DFT results

With HSE06@PBE, we obtain for thortveitite-type Y2Si2O7(110) (slab thickness = 10.8 Å) a CBM depth below vacuum of 1.8 eV.

With DFT-PBE, we obtain for orthorhombic Ta2O5(010) (space group Cmmm, #65) (slab thickness = 6.6 Å) a CBM depth below vacuum of 3.7 eV. In experiments on Ta2O5 (phase not stated), the electron affinity is 3.2 eV.

Calculations on a freestanding sheet of GaN with DFT-HSE06 yield a CBM depth below vacuum of 2.6 eV.

Calculations on monoclinic Mg2Zn4S3Te3(010) (space group Cm, #8) (slab thickness = 12.4 Å) with PBEsol+D3(BJ) yield a CBM depth below vacuum of 3.8 eV.

Calculations on a sheet of WMoTe4 (space group Pmma) (3 layers) with HSE06@PBE yield a CBM depth below vacuum of 3.5 eV.

With PBE0@PBE, we obtain for a freestanding sheet of orthorhombic SnGeSe2 (space group Pmc21, #26) (thickness of 3 layers) (remark: doubtful) a CBM depth below vacuum of 2.9 eV.

With DFT-PBE, we obtain for the (110) surface of BN (space group F-43m) (5.1 Å film) a CBM depth below vacuum of 3.9 eV. When BN (cubic, F-43m) is measured, the electron affinity is -0.3 eV.

With DFT-PBEsol, we obtain for the (100) surface of Al3P2As (space group Imm2) (5.9 Å film) a CBM depth below vacuum of 5.2 eV.

With PBE+D3, we obtain for a freestanding sheet of CdI2-type SnSe2 (thickness of 3 layers) a CBM depth below vacuum of 5.3 eV. In experiments on SnSe2 (P-3m1), the electron affinity is 5.18 eV (n-type).

With DFT-r2SCAN, we obtain for orthorhombic SiGe(100) (space group Pnma, #62) (film thickness: 19.6 Å, termination: H) a CBM depth below vacuum of 3.8 eV.

With HSE06@PBE, we obtain for tetragonal Cd3SeTe2(100) (space group I-4m2, #119) (slab thickness = 6.8 Å) a CBM depth below vacuum of 3.6 eV.

With DFT (LDA), we obtain for a freestanding sheet of rhombohedral Sb2Se2Te (space group R3m, #160) (thickness of 3 layers) (remark: doubtful) a CBM depth below vacuum of 5.4 eV.

Calculations on trigonal InAlP2(11-20) (space group P3m1, #156) (slab thickness = 10.0 Å) with DFT-PBEsol yield a CBM depth below vacuum of 4.1 eV.

Calculations on the (010) surface of HfPt2Se5Te (space group Cm) (7.5 Å film) with DFT-r2SCAN yield a CBM depth below vacuum of 5.3 eV.

Calculations on monoclinic TaVO5(010) (space group P21/m, #11) (slab thickness = 3.7 Å) with r2SCAN+rVV10 yield a CBM depth below vacuum of 5.0 eV.

With HSE06@PBE, we obtain for trigonal Al2AsSb(11-20) (space group P3m1, #156) (slab thickness = 10.4 Å) a CBM depth below vacuum of 3.7 eV.

Calculations on orthorhombic CdCl2(001) (space group Pnnm, #58) (slab thickness = 7.8 Å) with rSCAN yield a CBM depth below vacuum of 4.7 eV.

Calculations on the (11-20) surface of Al5PAs4 (space group R3m) (4.0 Å film) with PBE+D3 yield a CBM depth below vacuum of 3.5 eV.

Calculations on a freestanding sheet of alpha-GeSe (space group Pnma, #62) (thickness of 4 layers) with r2SCAN+rVV10 yield a CBM depth below vacuum of 3.7 eV. When GeSe (Pnma) is measured, the electron affinity is 4.27 eV (ionisation energy less the band gap).

Calculations on β-SiC(110) (film thickness: 20.1 Å, termination: H) with DFT-PBE yield a CBM depth below vacuum of 3.5 eV.

With HSE06@PBE, we obtain for rhombohedral CdPbSSe(11-20) (space group R3m, #160) (slab thickness = 4.1 Å) a CBM depth below vacuum of 3.0 eV.

With HSE06@PBE, we obtain for monoclinic MgZn3O4(010) (space group Cm, #8) (slab thickness = 8.1 Å) a CBM depth below vacuum of 3.9 eV.

With DFT-PBE, we obtain for trigonal GaAlP2(11-20) (space group P3m1, #156) (slab thickness = 9.7 Å) a CBM depth below vacuum of 4.0 eV.

Calculations on rocksalt SrS(110) (slab thickness = 4.2 Å) with DFT-r2SCAN yield a CBM depth below vacuum of 1.6 eV.